{"formula": "LiBiHf₂O₆", "sg": "No. 12", "case": "biaxial ε∥ = -0.8%, (001) plane", "xc": "SCAN", "calculated band gap [eV]": 3.35}
{"formula": "ordered Ge₀.₂₅Si₀.₇₅", "sg": "No. 156", "case": "biaxial ε∥ = -1%, (101̄0) plane", "xc": "DFT (PBE)", "calculated band gap [eV]": 0.25}
{"formula": "KTiHf2O6", "sg": "Amm2", "xc": "revTPSS", "calculated band gap [eV]": 0.46}
{"formula": "2H-AuAlO2", "sg": "P63/mmc", "xc": "DFT (PBEsol)", "calculated band gap [eV]": 0.73}
{"formula": "Zn2Ga2S5", "sg": "P-3m1", "xc": "DFT (PBEsol)", "calculated band gap [eV]": 0.00}
{"formula": "monoclinic AlNbO4", "sg": "C2/m", "case": "+0.5% uniaxial strain along [100]", "xc": "HSE06@PBE", "calculated band gap [eV]": 5.65}
{"formula": "Cu₂PbO₂", "sg": "No. 15", "case": "biaxial ε∥ = -1.5%, (001) plane", "measured": "unstrained Cu2PbO2 (C2/c): band gap = 1.7 eV (powder, optical measurement)", "xc": "revPBE+D3(BJ)", "calculated band gap [eV]": 0.59}
{"formula": "ZnSnO₂", "sg": "No. 99", "xc": "HSE06@PBE", "calculated band gap [eV]": 2.18}
{"formula": "monoclinic sodium hydroxide", "case": "biaxial ε∥ = +1%, (001) plane", "xc": "HSE06 hybrid DFT", "calculated band gap [eV]": 4.81}
{"formula": "stishovite (silica)", "case": "at 9 GPa", "measured": "SiO2 (P42/mnm) at ambient pressure: optical gap = 8.75 eV (single crystal, 290 K, optical absorption threshold)", "xc": "HSE06 hybrid DFT", "calculated band gap [eV]": 7.70}
{"formula": "h-BN", "sg": "P63/mmc", "case": "-0.5% biaxial strain in the (0001) plane", "measured": "unstrained BN (hexagonal, P63/mmc): band gap = 6.0 eV (direct)", "xc": "DFT-LDA", "calculated band gap [eV]": 3.34}
{"formula": "ordered Ga₀.₅Al₀.₅Sb", "sg": "No. 156", "xc": "DFT (PBEsol)", "calculated band gap [eV]": 0.22}